DFT results

TASK gives TiMnF6 [Fm-3m] (biaxially strained by -1.5% in the (111) plane) a highest spin magnetic moment among all atomic sites of 4.683 Bohr magnetons.
BEEF-vdW gives NbCo6Si4 [P-6m2] an average DOS within approximately ±0.4 eV of the Fermi level of 0.809 states/eV per atom.
LDA gives RuVTi2N4 [P-6m2] a calculated VBM–CBM gap of 0.00 eV.
PBEsol gives Y2Zn17 [R-3m] (+2.4% biaxial strain in the (0001) plane) a reflectance at 589 nm of 66.48 %, a 193 nm refractive index of 0.403 and a k at 193 nm of 2.095.
r2SCAN+D3(BJ) gives W3NbSe6Te2 [P-6m2] (uniaxial strain ε = +0.8% along [1-100]) a length of lattice vector a of 3.370 Å, a c-axis length of 26.97 Å, a density of 8.649 g/cm³, an average nearest-neighbour interatomic distance of 2.596 Å, a distance from selenium to the closest atom in its first coordination shell of 2.540 Å and a longest center-to-vertex distance in the Se coordination polyhedron of 2.549 Å.
PBE0 gives LiReO4 [I41cd] a min. optical phonon freq. at Γ (imag. as negative) of 40.34 cm⁻¹.
PBEsol+SOC predicts that alpha-Li3Sb (biaxially strained by +1.2% in the (0001) plane) has a calculated smallest valence-to-conduction band gap at the same k-point of 1.621 eV. In the lab, Li3Sb (Fm-3m) shows a smallest direct gap of 3.1 eV (film, optical).
WC predicts that L12 AgPt3 [Pm-3m] (uniaxial strain ε = -0.5% along [110]) has a mean Fermi speed of 4.204 10⁵ m/s.
TPSS gives Cu5Ta [P-62m] (uniaxial strain ε = +3% along [0001]) an average DOS within approximately ±0.2 eV of the Fermi level of 0.393 states/eV per atom.
PET-OMAD-S (machine-learned potential) predicts that PdGa5 [I4/mcm] (+6.75% shear strain between [110] and [001]) has an E_strain of 4.858 meV/atom and a tangential stress of 1.286 GPa.
PBEsol predicts that InTlSe [C2/m] (biaxially strained by +1.5% in the (001) plane) has a volume per atom of 28.4 Å³ per atom.
DD-RSH-CAM predicts that CO2-I (pressurized to 6 GPa) has a calculated smallest valence-to-conduction band gap at the same k-point of 12.40 eV.
HISS gives FeTl2BiO6 [P1] (collinear up-up-down state) a calculated VBM–CBM gap of 2.09 eV.
HSE06+D3 gives C7H7NO2S4 [P2_1/c] a length of lattice vector a of 6.186 Å, a b-axis lattice constant of 4.131 Å, a c-axis length of 40.10 Å, a density of 1.720 g/cm³, an average nearest-neighbour interatomic distance of 1.256 Å and a ∠(a, c) of the conventional cell of 90.53 degrees. In experiments on C7H7NO2S4 (P21/c), a = 6.239, b = 3.993, c = 40.372 Å (100 K, synchrotron powder X-ray diffraction, on the paper's own axes).
SCAN0 gives BeLiNaGeSe4 [I-4] (uniaxial strain ε = +0.5% along [001]) a calculated VBM–CBM gap of 3.95 eV.
PBEsol gives GaAlBi2 [Fdd2] a volume per atom of 31.9 Å³ per atom.
r2SCAN predicts that Ni4AgSe8 [F-43m] (+0.8% uniaxial strain along [111]) has a length of lattice vector a of 10.18 Å, a density of 6.129 g/cm³, an average nearest-neighbour interatomic distance of 2.406 Å, a distance from silver to the closest atom in its first coordination shell of 2.501 Å, a longest center-to-vertex distance in the Ag coordination polyhedron of 2.506 Å and an avg. transverse strain ε_T of -0.272 %.
AM05 gives Ga4Zn3Sr2Si [P-4m2] an average DOS within approximately ±0.2 eV of the Fermi level of 0.292 states/eV per atom.
r2SCAN+D3(BJ)-ATM gives GaZnAgSe3 [Cm] (uniaxial strain ε = +1.5% along [010]) a calculated VBM–CBM gap of 0.58 eV.
PBEsol gives NiIrSi [P4/nmm] a volume per atom of 12.2 Å³ per atom.
MACE-MPA-0 (machine-learned potential) gives FeCu4Si2S7 [C2] (remark: not the ground state) a volume per atom of 18.1 Å³ per atom.
PBEsol gives SnCaCl6 [P312] a min. optical phonon freq. at Γ (imag. as negative) of 61.26 cm⁻¹, a one-third of the trace of the high-frequency dielectric tensor of 3.432 and a mean long-wavelength refractive index of 1.853.
MACE-MPA-0 (machine-learned potential) predicts that PdK2O2 [Cmc2_1] has a formation energy from the elements of -1.13 eV atom⁻¹.
rVV10 gives MoV2SeTe5 [Cm] a net spin moment of 0.16 μ_B/atom.